Calculated properties

At the HSE06 level, Li2RbPSe3S [Cm, No. 8] shows a computed energy gap of 2.69 eV.

According to HSE03, MoAuSe4 [P2/m, No. 10] has a computed energy gap of 0.00 eV.

According to LDA+U, Sr3NiO4 [R-3c, No. 167] has a computed energy gap of 1.99 eV.

According to r2SCAN+D3(BJ), SiSe2O6 [P21/c] has a computed energy gap of 5.03 eV.

According to SCAN+rVV10, GeSe [P3m1, No. 156] has a computed energy gap of 0.20 eV. As measured, GeSe (Pnma) has a band gap of 1.2 eV (optical).

According to r²SCAN, Hf2CrN [Immm, No. 71] has a computed energy gap of 0.00 eV.

According to r²SCAN, Cs2Rb6Te3Se [Fmm2] has a computed energy gap of 2.13 eV.

At the LDA (VWN) level, BeCd3Te2Se2 [Cmm2] shows a computed energy gap of 0.70 eV.

According to r2SCAN+D3(BJ), HHgCl3 [P-1, No. 2] (under 3 GPa pressure) has a computed energy gap of 2.90 eV.

At the LAK level, PdSi2 [Fm-3m] (on the lattice of PdAl2) shows a computed energy gap of 0.00 eV.

According to DD-r2SCANH, ordered CsCuTe0.75Se0.25 [Cm, No. 8] (-3% [100] uniaxial strain) has a computed energy gap of 3.31 eV.

At the r2SCAN+SOC level, CaInAlGe2 [P3m1, No. 156] (keeping the SrInAlGe2 lattice) shows a computed energy gap of 0.00 eV.

According to HSE06, CaPd2AsP3 [Imm2, No. 44] has a computed energy gap of 0.00 eV.

According to HISS, Li2RhIn [F-43m] has a computed energy gap of 0.00 eV.

According to HSE06, Ge9C [R3m, No. 160] (-1.6% [0001] uniaxial strain) has a computed energy gap of 0.00 eV.

According to HSE03, Hf2ZrS4Te2 [P3m1, No. 156] (under 1 GPa pressure) has a computed energy gap of 0.00 eV.

According to r²SCAN, NaNbO2 [P6_3/mmc, No. 194] has a computed energy gap of 1.73 eV.

According to optB86b-vdW, TiMo3B4 [Pmm2] (on the lattice of TiNb3B4) has a computed energy gap of 0.00 eV.

At the optB88-vdW level, HfZrPtSe6 [P3m1, No. 156] (+2.25% shear, axes [11-20] and [1-100]) (remark: doubtful: the gap is so narrow that the bands may be crossed or inverted) shows a computed energy gap of 0.08 eV.

At the PBEsol level, Ce2Ru2Zn [Immm, No. 71] (keeping the La2Ru2Zn lattice) shows a computed energy gap of 0.00 eV.

According to AM05, Ba3Au2Zn2As4 [P-3m1, No. 164] (+3% [1-100] uniaxial strain) has a computed energy gap of 0.00 eV.

At the HISS level, Ti2Bi [I4/mmm] (+3% biaxial strain in the (100) plane, other dimensions held) shows a computed energy gap of 0.00 eV.

At the LDA level, antiperovskite Sr3SnO (ε_biax = +2.4% in the (001) plane, all other strains zero) shows a computed energy gap of 0.00 eV.

At the HSE06 level, Sc2SbAsO6 [R3m] (-0.8% biaxial strain in the (10-10) plane) shows a computed energy gap of 5.14 eV.

At the PBEsol level, CaZrIr2 [P4/mmm, No. 123] (-4.5% biaxial strain parallel to (001)) shows a computed energy gap of 0.00 eV.

At the PBEsol level, Ga7P2Bi4Sb [R3m] shows a computed energy gap of 0.00 eV.

According to HSE06, Mg4LiAg2 [R-3m, No. 166] has a computed energy gap of 0.00 eV.

At the HSE06 level, LaCo4Al3 [R-3m] (on the lattice of LaPt4Al3) shows a computed energy gap of 0.00 eV.

At the HSE06 level, ordered W0.25Mo0.75N [P3m1, No. 156] shows a computed energy gap of 0.00 eV.

At the PBEsol level, IrPdCuAl [F-43m, No. 216] (uniaxial strain ∥ [110]: +1%, transverse dimensions constant) shows a computed energy gap of 0.00 eV.

At the GW (G₀W₀@r2SCAN) level, InGaAl2N4 [I-42m] (-2.4% biaxial strain in the (001) plane) shows a computed energy gap of 3.39 eV.

According to HSE06, SnPbTi2O6 [I4mm, No. 107] has a computed energy gap of 2.22 eV.